DFT results

1. Al1 Ge1 O1 Sc1 (R-3m): MACE-MPA-0 (machine-learned potential) (remark: doubtful: it relaxed to a cell whose proportions differ from the given one's by over 8%) formation energy per atom -1.52 eV/atom
2. Eu1 Pb1 S2 (R-3m), -3% (0001) biaxial strain: PBE net spin moment 1.75 Bohr magnetons per atom
3. Al4 Ga1 N8 Sc3 (R-3m): rev-vdW-DF2 (remark: doubtful: it includes the strain energy of another functional's geometry) formation energy per atom -1.50 eV/atom
4. In3AsSb2 (Imm2), -0.75% uniaxial strain along [100]: PBE volume per atom 34.0 A^3/atom
5. MoPtSe4 (P-6m2): vdW-DF-cx calculated band-gap energy 0.00 eV
6. half-Heusler MgAuSn (F-43m), at 3 GPa: PBE+D3(BJ) density of states within about 0.2 eV of the Fermi energy 0.317 states/eV per atom, mean Fermi speed 10.84 10⁵ m/s
7. Cd1 Fe1 S2 Sb2 (Pm): PBEsol volume per atom 20.4 A^3/atom
8. In2AlN3 (P63mc): PBE volume per atom 14.4 A^3/atom
9. O2 Ti1 (Fd-3m), -1.5% (110) biaxial strain: GFN1-xTB (tight binding) (remark: doubtful) directional harmonic mean hole mass ⟨1/mh*⟩⁻¹ 2.270 mₑ; vs measured: unstrained O2 Ti1 (anatase, I41/amd): hole mass = 0.8 m_e
10. Bi1 Ga1 Se2 Te1 (R3m): vdW-DF-C09 (remark: doubtful: it includes the strain energy of another functional's geometry) formation energy per atom -0.34 eV/atom
11. La2 Mg1 O6 Ti1 (P4/mmm): r2SCAN directional harmonic mean hole mass ⟨1/mh*⟩⁻¹ 1.013 mₑ
12. CuPt-ordered Ga2AsSb (R3m), -2.25% (0001) biaxial strain: r2SCAN out-of-plane strain normal to (0001) 1.021 %
13. Be1 Ca1 O4 (P2_1/c): PBEsol aggregate shear-wave velocity VS 4.146 km/s, Debye temperature from elastic wave velocities 657.1 K
14. ZnSnO2 (Pm), -0.75% biaxial strain in the (001) plane: PBE volume per atom 15.6 A^3/atom
15. Pb3ZrHf2O9 (Amm2): WC (remark: doubtful: it includes the strain energy of another functional's geometry) formation energy per atom -2.55 eV/atom
16. trigonal Te, +2.4% uniaxial strain parallel to [0001]: PBE+D3(BJ) volume per atom 32.1 A^3/atom; vs measured: unstrained Te (P3121): volume = 34.00 Å³/atom (diffraction)
17. Mo6Ni11C5 (C2/m): PBE largest single-site spin moment (m_max) 0.000 Bohr magnetons
18. TaCuAl2 (I4/mmm), +2.25% shear strain between [100] and [001]: EAM (force field) (remark: doubtful: it relaxed to a cell whose proportions differ from the given one's by over 8%) strain-induced change in total energy 0.858 meV per atom, stress in shear 0.787 GPa
19. Co1 F7 Rb1 Ti1 (Cmcm): r2SCAN calculated k-mesh bandgap (can be wider than the actual bandgap, values under 0.1 eV given as 0) 1.50 eV
20. Ge9Si (R3m): PW91 directional harmonic mean hole mass ⟨1/mh*⟩⁻¹ 0.063 mₑ
21. Co2 Fe3 Ni1 (P4/mmm): MACE-MPA-0 (machine-learned potential) (remark: without LO-TO splitting) top zone-centre optical mode 247 cm-1
22. Ca1 H6 Li1 Ti1 (F-43m): WC net spin moment 0.11 Bohr magnetons per atom
23. As1 In2 P1 (Pmn2_1), [010], [001] shear strain component = +2.25%: HSE06 calculated band-gap energy 0.90 eV
24. hexagonal close-packed Pd, [1-100], [0001] shear strain component = +2.25%: MEAM (force field) strain-induced change in total energy 0.933 meV per atom, stress in shear 0.901 GPa
25. AlGa3P4 (P-43m), +1.2% biaxial strain in the (001) plane: WC electron effective mass m* 0.31 mₑ
26. Si5 Sn3 (P-43m): LDA lowest zone-center optical phonon frequency (negative if imaginary) 71.62 cm-1
27. hcp Y, +1.5% uniaxial strain parallel to [11-20]: r2SCAN lowest zone-center optical phonon frequency (negative if imaginary) 86.42 cm-1
28. As1 Br1 W1, isolated sheet, under an in-plane biaxial strain of +1%: r2SCAN (remark: doubtful) density of states within about 0.2 eV of the Fermi energy 0.195 states/eV per atom
29. C1 N2 Zr3 (C2/m), ordered C2/m structure with 56% unlike-atom pairs: optB88-vdW formation energy per atom -1.73 eV/atom
30. Br1 Cs3 I2 (P4/mmm), +0.5% (001) biaxial strain: LAK directional harmonic mean hole mass ⟨1/mh*⟩⁻¹ 1.125 mₑ
31. Li1 Na3 S4 (P-3m1): PBEsol (remark: doubtful) directional harmonic mean hole mass ⟨1/mh*⟩⁻¹ 1.292 mₑ
32. P4 Se1 Ti2 (P-6m2): LAK density of states within about 0.2 eV of the Fermi energy 0.533 states/eV per atom